CO₂-III (Cmce, No. 64), at a pressure of 6 GPa by PBEsol+D3 -> theoretical minimum direct energy gap 6.699 eV
HfTi4S10 (P-3m1), +3% biaxial strain in the (0001) plane by MS-PBEl -> theoretical minimum direct energy gap 0.503 eV
AlAs₂Ga (Pmc2₁, No. 26) by hybrid DFT (HSE06) -> theoretical minimum direct energy gap 1.854 eV
C₂N₂S₃ (Pnma, No. 62), at a pressure of 4 GPa by HSE06+D3 -> theoretical minimum direct energy gap 3.659 eV
Br₆RuTi (P3̄1m, No. 162), (0001) biaxial strain, ε = -0.5% by hybrid DFT (HSE06) -> theoretical minimum direct energy gap 1.583 eV
AsITe (P2₁/m, No. 11) by HSE06+D3 -> theoretical minimum direct energy gap 1.345 eV, VRH shear modulus G 7.83 GPa, VRH-averaged elastic modulus E 20.05 GPa, energy relative to the P3m1 phase -3.81 meV/atom, Poisson's ratio νH in the Hill approximation 0.281
Cs₂O₇U₂ (C2/m, No. 12), (001) biaxial strain, ε = +1.5% by hybrid DFT (HSE06) -> theoretical minimum direct energy gap 3.548 eV
C₃InN₆Y (Cm, No. 8) by hybrid DFT (HSE06) -> theoretical minimum direct energy gap 3.149 eV, median energy of optical excitations 7.926 eV
CaO₄SnSr (Cmcm, No. 63) by hybrid DFT (HSE06) -> theoretical minimum direct energy gap 4.521 eV
CsNaO₄Os (I4̄, No. 82), uniaxial ε_[001] = +2%, ε⊥ = 0 by GLLB-SC -> theoretical minimum direct energy gap 2.219 eV
vacancy-ordered double perovskite Cl₆Cs₂Pt, +1.6% uniaxial strain parallel to [110] by evGW0@r²SCAN -> theoretical minimum direct energy gap 5.050 eV; vs observed: unstrained Cl6Cs2Pt (Fm-3m): optical gap = 2.16 eV (powder)
Al₂InP₃ (Imm2, No. 44), in the unit cell of InAl₂As₃ by HSE06@PBE -> theoretical minimum direct energy gap 2.138 eV
SnGe4Se3Te2 (I4mm) by HSEsol -> theoretical minimum direct energy gap 0.636 eV
HfN₈Si₅ (I4̄, No. 82) by GW (G₀W₀@HSE06) -> theoretical minimum direct energy gap 5.246 eV
Ag₂CdSSiTe₃ (Cm, No. 8) by revPBE0 -> theoretical minimum direct energy gap 1.876 eV
Br₂ISn (C2/m, No. 12) by rev-vdW-DF2 -> theoretical minimum direct energy gap 1.689 eV
Al₃Ga₂InN₆ (P3m1, No. 156) by SOGGA11-X -> theoretical minimum direct energy gap 4.564 eV
AgH2PO4 (Fdd2) by mBEEF -> theoretical minimum direct energy gap 3.705 eV
CdSe₃Te₂Zn₄ (Cm, No. 8) by hybrid DFT (HSE06) -> theoretical minimum direct energy gap 1.649 eV
AsCu₂K₄Sb (Amm2, No. 38), -2% uniaxial strain parallel to [100] by hybrid DFT (HSE06) -> theoretical minimum direct energy gap 1.970 eV, harmonic mean of the directional hole effective masses 1.445 m_e
Cl₂OZn₂ (Fddd, No. 70), +1.5% uniaxial strain parallel to [001] by DFT (LDA) -> theoretical minimum direct energy gap 2.448 eV
RhBiTe (P213), at 3 GPa by optB88-vdW -> theoretical minimum direct energy gap 0.421 eV
CaGe₂O₇Ti (C2, No. 5), (001) biaxial strain, ε = -0.5% by hybrid DFT (HSE06) -> theoretical minimum direct energy gap 5.054 eV, strain-induced change in total energy 0.456 meV/atom, average in-plane stress (tensile positive) -1.000 GPa
As₅BGa₂In₂ (Cm, No. 8), -2% uniaxial strain parallel to [100] by OFR2 -> theoretical minimum direct energy gap 0.342 eV
orthorhombic-I O₂Zr, (001) biaxial strain, ε = +1.6% by TASK -> theoretical minimum direct energy gap 4.973 eV; vs observed: unstrained O2Zr (monoclinic, P21/c): smallest direct gap = 5.3 eV (electron energy loss spectroscopy)
C₆H₁₄Fe₂N₄O₄Te₂ (P1̄, No. 2) by HSE06+D3 -> theoretical minimum direct energy gap 2.276 eV, harmonic mean of the directional hole effective masses 1.794 m_e
C₃₄H₁₆ (P2₁/c, No. 14), (001)-plane biaxial strain: -2.25%, cell clamped out of plane by RS-DDH -> theoretical minimum direct energy gap 2.683 eV
As₄K₈Li₃Na (Imm2, No. 44), in the unit cell of K₈NaLi₃P₄ by hybrid DFT (HSE06) -> theoretical minimum direct energy gap 1.054 eV
cubic AlLaO₃ (Pm3̄m, No. 221) by hybrid DFT (HSE06) -> theoretical minimum direct energy gap 5.048 eV, median energy of optical excitations 10.58 eV; vs observed: AlLaO3 (R-3c): band gap = 5.6 eV (single crystal, optical measurement)
CFN (Pmmn), at 1.5 GPa by HSE06+D3 -> theoretical minimum direct energy gap 7.067 eV, harmonic mean of the directional hole effective masses 1.730 m_e
Cl₄K₂RbTl (P2/m, No. 10) by DD-RSH-CAM -> theoretical minimum direct energy gap 6.861 eV, median energy of optical excitations 11.94 eV
B₂GaNP₂ (P3m1, No. 156) by DFT-PBEsol -> theoretical minimum direct energy gap 0.967 eV